DFT results

Formula & Symmetry & Functional & Volume [Å³ per atom] & experiment \\
\hline
Ge$_2$NiSrZn & F222, #22 & GGA-PBEsol & 18.1 & - \\
CdKLiO$_2$ & C2/m, #12 & vdW-DF-C09 & 15.3 & - \\
SnGeO4 & I41md & optB88-vdW & 11.5 & - \\
Ge$_3$Ni$_2$RhSc$_3$ & Amm2, #38 & r²SCAN & 15.7 & - \\
Ba$_2$S$_2$Se$_2$Si & P2$_1$/m, #11 & GGA-PBEsol & 27.5 & - \\
ordered LiZn$_{0.5}$Cd$_{0.5}$As & P-4m2, #115 & PET-MAD-S 1.6 (machine-learned potential) & 18.8 & - \\
PdRh$_4$Ti$_5$ & P4/mmm, #123 & GGA-PBEsol & 14.6 & - \\
rock-salt GaTe & - & GGA-PBEsol & 24.5 & GaTe (C2/m): volume 29.94 Å³/atom (diffraction) \\